DFT results

- TiCuZnGe [#47]: r2SCAN (remark: without LO-TO splitting) top optical phonon 306 cm-1
- Sr2MgAl [R3m]: PBEsol lowest optical phonon at the zone centre (negative if imaginary) 84.99 cm⁻¹
- cinnabar-type mercury selenide, +3% biaxial strain parallel to (11-20): MACE-MPA-0+D3(BJ) (machine-learned potential) volume 27.3 Å³/atom; vs expt.: unstrained HgSe (F-43m): volume 28.15 Å³/atom (diffraction)
- Ir5Cd [#123], constrained to the Pt5Cd lattice: HSE06 lowest optical phonon at the zone centre (negative if imaginary) 62.73 cm⁻¹